Crystal; Symmetry; Case; Method; Remark; Result; experimental value
tetragonal Sc4In3N7; No. 139; +1% biaxial strain in (001), no Poisson relaxation; GGA-PBEsol; -; "harmonic average of the effective mass of holes over crystal directions 0.498 m₀; strain energy 3.078 meV per atom; average in-plane stress (tensile positive) 4.365 GPa"; -
TaNi2; Fd-3m; -; mBEEF; -; DOS near E_F (about ±0.2 eV) 1.407 states/eV per atom; -
Cd4HgO5; I4/m; -; GGA-PBEsol; doubtful; k at 589 nm 0.731; -
orthorhombic FeGaIn; No. 47; opposite spins on successive (010) layers; GGA-PBEsol; -; net spin moment 0.00 μB per atom; -
hexagonal Lu3CuGeS7; No. 173; -; HSE; -; theoretical minimum direct band gap 2.751 eV; -
Ge3Sn4; C2/m; -; TM; doubtful: the average over energy may be far from the value at the Fermi level itself, and can even change the other way; DOS near E_F (about ±0.2 eV) 0.465 states/eV per atom; -
TaV2Si6; C222; +3% biaxial strain in the (001) plane; vdW-DF3-opt2; -; "DOS near E_F (about ±0.2 eV) 0.465 states/eV per atom; strain energy 27.40 meV per atom; average in-plane stress (tensile positive) 10.24 GPa"; -
Pd3Al5; Pmmm; -; DFT-LDA; -; DOS near E_F (about ±0.2 eV) 0.289 states/eV per atom; -
orthorhombic Ti3VO8; No. 71; +1.5% (100) biaxial strain; GGA-PBEsol; -; "DOS near E_F (about ±0.4 eV) 0.317 states/eV per atom; spin polarization near E_F 76.80 %; largest single-site spin moment (m_max) 0.823 Bohr magnetons; strain energy 4.885 meV per atom; average in-plane stress (tensile positive) 5.324 GPa"; -
tetragonal PdAlSn; No. 99; under an applied pressure of 4 GPa; r²SCAN; -; average volume per atom 17.4 Å³ per atom; -
cubic NaBaHgSb; No. 216; -; HSE; -; ΔE_f -0.75 eV per atom; -
orthorhombic SiTe; No. 36; -0.75% [001] uniaxial strain; r²SCAN+rVV10; -; effective mass of electrons 0.22 m₀; -
triclinic C26H17F2NO4; No. 2; under an applied pressure of 6 GPa; rVV10; -; "length of lattice vector a 8.498 Å; unit cell dimension b 8.864 Å; c-axis lattice parameter 11.33 Å; crystal density 1.874 g cm⁻³; mean NN distance 1.172 Å; shortest center-to-vertex distance in the O coordination polyhedron 1.220 Å"; C26H17F2NO4 (P-1): a = 9.309, b = 9.593, c = 12.074 Å (single crystal, 173 K, single-crystal X-ray diffraction, on the paper's own axes)
Ti3ZrRu4; C2/m; -; HSE; doubtful: it includes the strain energy of another functional's geometry; ΔE_f -0.94 eV per atom; -
corundum-type V2O3; No. 167; -; GGA-PBEsol; doubtful; average volume per atom 9.4 Å³ per atom; volume = 9.88 Å³/atom (diffraction)
monoclinic NaZrPO5; No. 15; -; BLYP; -; effective mass of electrons 1.43 m₀; -
tetragonal Fe8Ag; No. 139; -; GGA-PBEsol; -; average volume per atom 11.8 Å³ per atom; -
trigonal NbWMoSe6; No. 156; with the lattice vectors of NbWMoS6; vdW-DF3-opt1; -; DOS near E_F (about ±0.2 eV) 0.318 states/eV per atom; -
rhombohedral CuZrF6; No. 148; -; AM05; doubtful: the average over energy may be far from the value at the Fermi level itself, and can even change the other way; DOS near E_F (about ±0.4 eV) 0.333 states/eV per atom; -
tetragonal V3Pd2Pt; No. 123; -; AM05; -; average volume per atom 13.6 Å³ per atom; -
rhombohedral In3GaNAs3; No. 160; under an applied pressure of 4 GPa; SCAN+rVV10; -; DOS near E_F (about ±0.2 eV) 0.116 states/eV per atom; -
tetragonal Nb2Co3NiSi4; No. 115; -; DFT-LDA; -; bulk elastic modulus 231 GPa; -
monoclinic Sr2LaTaO6; No. 12; -1% (001) biaxial strain; HSE06+BSE; doubtful; "binding energy of the lowest zero-momentum exciton 0.695 eV; energy of the lowest optically active exciton 4.851 eV; refractive index at λ = 589 nm from the Bethe–Salpeter equation 2.138"; -
monoclinic ordered Sn0.8Ge0.2S0.2Se1.8; No. 8; -; AK13; -; effective mass of electrons 0.67 m₀; -
Y3PSb2; P-3m1; -0.75% biaxial strain in the (0001) plane; HSE; -; average volume per atom 26.9 Å³ per atom; -
monoclinic ZnSb2O6; No. 12; under an applied pressure of 10 GPa; GGA-PBEsol; -; average volume per atom 11.3 Å³ per atom; ZnSb2O6 (P42/mnm) at ambient pressure: volume = 11.19 Å³/atom (diffraction)
hexagonal CdCN2; No. 194; -; r²SCAN; doubtful; effective mass of electrons 0.61 m₀; -
tetragonal Na2TcFCl5; No. 107; -; GGA-PBEsol; -; ΔE_f -1.31 eV per atom; -
triclinic Ti9O17; No. 2; +2% (010) biaxial strain; r²SCAN; -; "maximum first-shell O–neighbour separation r_max 2.203 Å; ε_zz (z normal to the (010) plane) -1.427 %"; -
rhombohedral ordered Mg0.25Hg0.5Zn0.25Te; No. 160; R3m ordered phase, 10% dissimilar pairs; PBEsol+D3; doubtful: it includes the strain energy of another functional's geometry; E − E(R3m order, 40% unlike pairs) -4.607 meV per atom; -
Fe2Pd3Au; P4/mmm; spins alternating (100) planes; OFR2; doubtful: it includes the strain energy of another functional's geometry; energy relative to the ferromagnetically initialized state 72.42 meV per Fe atom; -
trigonal Zr3SeTe5; No. 156; -; r²SCAN+D3(BJ); -; theoretical band gap 0.00 eV; -